A two-dimensional (2D) nanosheet of PtSSe [Cm, monoclinic] (1 layer) was studied in HSE06+D3, where its average nearest-neighbour interatomic distance equals 2.408 Å, its thickness d from the bottommost to the topmost atom equals 2.822 Å, its unit-cell parameter a equals 3.588 Å and its unit-cell edge length b equals 18.64 Å.
The (110) surface of Li<sub>2</sub>CaI<sub>4</sub> [C2/m, monoclinic] (17.3 Å film) was studied in HSE06 hybrid DFT, where its EA equals 2.2 eV.
A La-for-Ba substitution (11-fold site) in Ba<sub>2</sub>InTe<sub>4</sub> [P2<sub>1</sub>/m, monoclinic] (1 in 8) was studied in r²SCAN+SOC (remark: doubtful: it includes the strain energy of another functional's geometry), where its energy of substitution equals 0.3 eV.
iron disilicide [Fm-3m, cubic] was studied in DFT (PBEsol), where its D(E) averaged from about 0.2 eV below to about 0.2 eV above E<sub>F</sub> equals 0.856 states/eV per atom and its Fermi-surface average of v<sub>F</sub> equals 4.218 10⁵ m/s.
Within HSE06 hybrid DFT, the (001) surface of α-BaCu<sub>2</sub>Se<sub>2</sub> (21.3 Å film) is found to have a computed lowest direct bandgap of 1.632 eV. Experimentally, bulk BaCu2Se2 (Pnma) has a band gap of 1.8 eV (powder, 295 K, diffuse reflectance).
A neutral Ba vacancy in Ba2RuAlO6 [Fm-3m] (30-atom cell) was studied in HSEsol (remark: not the ground state), where its computed largest energy gap near the Fermi level equals 0.407 eV, its computed energy gap between occupied and unoccupied states equals 0.000 eV, its total spin magnetic moment of the cell equals 6.998 μB and its highest spin magnetic moment among all atomic sites equals 2.007 μB.
A Sn-for-Te substitution in cubic zinc telluride (1 in 16) was studied in HSE06 hybrid DFT (remark: doubtful), where its computed largest energy gap near the Fermi level equals 1.194 eV, its total spin magnetic moment of the cell equals 2 μB and its highest spin magnetic moment among all atomic sites equals 0.450 μB. When undoped ZnTe (F-43m) is measured, the band gap is 2.26 eV (bulk).
Within HSE06 hybrid DFT, BaNi<sub>3</sub> [P6<sub>3</sub>/mmc, hexagonal] is found to have a D(E) averaged from about 0.2 eV below to about 0.2 eV above E<sub>F</sub> of 0.552 states/eV per atom.
The (100) surface of LaRuNAs [P4/nmm, tetragonal] (6.1 Å film) was studied in r2SCAN meta-GGA, where its average nearest-neighbour interatomic distance equals 2.112 Å, its separation of the film's two opposite outermost atomic planes equals 4.296 Å and its minimum interatomic distance equals 1.892 Å.
The (100) surface of WNi3 [I4/mmm] (8.9 Å film) was studied in r2SCAN meta-GGA, where its computed E<sub>gap</sub> equals 0.0 eV.
Within DFT-LDA, a neutral missing Mn atom in H<sub>2</sub>MnSeO<sub>5</sub> [C2/c, monoclinic] (36-atom cell, from the pure elements) (remark: not the ground state; doubtful: it includes the strain energy of another functional's geometry) is found to have a formation enthalpy of 3.0 eV.
The (10-10) surface of CoPt<sub>2</sub> [P-62m, hexagonal] (6.3 Å film) was studied in HISS (remark: doubtful: it includes the strain energy of another functional's geometry), where its surface energy γ equals 1.1 J/m².
A Cl-for-Se substitution in In<sub>2</sub>TeSe [R-3m, rhombohedral] (1 in 7) was studied in optB88-vdW (remark: doubtful: it includes the strain energy of another functional's geometry), where its energy of substitution equals -0.8 eV.
Within WC, a Si-for-Ga substitution (site 1 of 3) in Sr<sub>2</sub>Cu<sub>3</sub>Ga<sub>4</sub>Ge [P-4m2, tetragonal] (6.25% Si) is found to have a D(E) averaged from about 0.4 eV below to about 0.4 eV above E<sub>F</sub> of 0.373 states/eV per atom.
Within MS0, the (110) surface of Mg<sub>3</sub>IrAu<sub>2</sub> [P4/mmm, tetragonal] (11.0 Å film) is found to have a D(E) averaged from about 0.2 eV below to about 0.2 eV above E<sub>F</sub> of 0.408 states/eV per atom.
WHg2TlF6 [Immm] was studied in DFT (PBEsol), where its computed E<sub>gap</sub> equals 0.0 eV.
Within DFT-LDA, a (001)-cut slab of Sc<sub>2</sub>Zr<sub>2</sub>N<sub>3</sub> (about 11 Å thick (on the ordered crystal's own axes), with Hf for the outermost Zr) is found to have a WF of 3.8 eV.
The (11-20) surface of LaZnAsN [P63mc] (8.0 Å film) was studied in GAM (remark: doubtful: it includes the strain energy of another functional's geometry), where its surface energy γ equals 0.5 J/m².
Au<sub>2</sub>SnSb [R-3m, rhombohedral] was studied in PET-OMAD-S (machine-learned potential), where its softest optical mode frequency at q = 0 (negative if unstable) equals 75.61 cm^-1.
The (10-10) surface of Sc<sub>6</sub>MoAs<sub>2</sub> [P-62m, hexagonal] (12.6 Å film) was studied in r²SCAN+SOC, where its computed E<sub>gap</sub> equals 0.0 eV.
A (101)-cut slab of ZrRh<sub>5</sub>Al<sub>4</sub> (about 9 Å thick (on the ordered crystal's own axes), with In for the outermost Al) was studied in HSEsol, where its computed E<sub>gap</sub> equals 0.0 eV.
Within r2SCAN meta-GGA, CsKUBr<sub>6</sub> [F-43m, cubic] (remark: doubtful: the cell and its end members may not have kept one structure) is found to have a ΔH<sub>mix</sub> relative to Cs<sub>2</sub>UBr<sub>6</sub> (Fm-3m) and K<sub>2</sub>UBr<sub>6</sub> (Fm-3m) of 2.100 meV per atom.
Within MACE-MPA-0 (machine-learned potential), Co2Ni3Ru3Ge2Si6 [P1] is found to have a mean atomic volume of 12 Å^3/atom.
Within HSE06 hybrid DFT, the (10-10) surface of hexagonal zirconium monoxide [P-62m, hexagonal] (16.7 Å film) (remark: doubtful: it includes the strain energy of another functional's geometry) is found to have a surface energy γ of 2.5 J/m².